[HSE06@PBE] LiNbO3-type MgSiO3, (11-20) face, t_film = 9.7 Å: calculated smallest direct gap = 5.472 eV [experiment: bulk MgSiO3 (enstatite, Pbca): band gap = 8.8 eV (300 K, normal-incidence specular reflectance)]
[PBE+D3(BJ)] skippenite (Bi2Se2Te) (space group R-3m, no. 166), 2D sheet, 1 ML: calculated smallest direct gap = 1.298 eV [experiment: bulk Bi2Se2Te (alloy, R-3m): band gap = 0.25 eV (ARPES at 10-80 K)]
[HSE06@PBE] Ga2In4Se5S (space group Cm, no. 8), 2D sheet, 2 ML: calculated smallest direct gap = 1.899 eV
[DFT-r2SCAN] In3Al2AsSb4 (space group R3m), (11-20) surface, 6.7 Å film: calculated smallest direct gap = 0.536 eV
[PBE0@PBE] monoclinic KO3Cl, (010) face, t_film = 5.6 Å: calculated smallest direct gap = 7.756 eV [experiment: bulk KO3Cl (P21/m): band gap = 8.0 eV (reflection and photoemission yield spectra)]
[MS2] alpha-quartz SiO2, (0001) face, t_film = 9.1 Å: calculated smallest direct gap = 4.317 eV [experiment: bulk SiO2 (P42/mnm): optical gap = 8.75 eV (single crystal, 290 K, optical absorption threshold)]
[HSE06@PBE] SnHfO4 (space group P2/c, no. 13), (001) face, t_film = 10.6 Å: calculated smallest direct gap = 3.866 eV
[vdW-DF-C09] AlGa5N6 (space group P31m, no. 157): calculated smallest direct gap = 2.342 eV
[DFT-PBEsol] BiLiSeTe (space group Pmn21, no. 31), (100) face, t_film = 6.7 Å: calculated smallest direct gap = 0.744 eV
[HSE06@PBE] 3C-SiC, (110) face, 7.7-Å-thick slab passivated with hydrogen: calculated smallest direct gap = 3.153 eV [experiment: bulk SiC (3C, F-43m): smallest direct gap = 5.8 eV (X5v-X1c critical point transition, assigned with band calculation, reflectivity)]
[DFT-PBEsol] hexagonal-diamond Ge (space group P63/mmc, no. 194), (11-20) face, 4.0-Å-thick slab passivated with hydrogen: calculated smallest direct gap = 2.981 eV
[PBE+D3] Al3PAs2 (space group P3m1), (11-20) surface, 4.0 Å film: calculated smallest direct gap = 2.205 eV
[HSE06@PBE] Mg2AsI (space group R3m): calculated smallest direct gap = 1.516 eV
[HSE06@PBE] PdPtSe4 (space group P21/c, no. 14), (001) face, t_film = 5.9 Å: calculated smallest direct gap = 1.748 eV
[HSE06@PBE] hexagonal perovskite MgCsCl3: calculated smallest direct gap = 6.435 eV [experiment: band gap = 8.5 eV]
[DFT-HSE06] nantokite (CuCl): calculated smallest direct gap = 2.434 eV [experiment: band gap = 3.5 eV (direct, approximate)]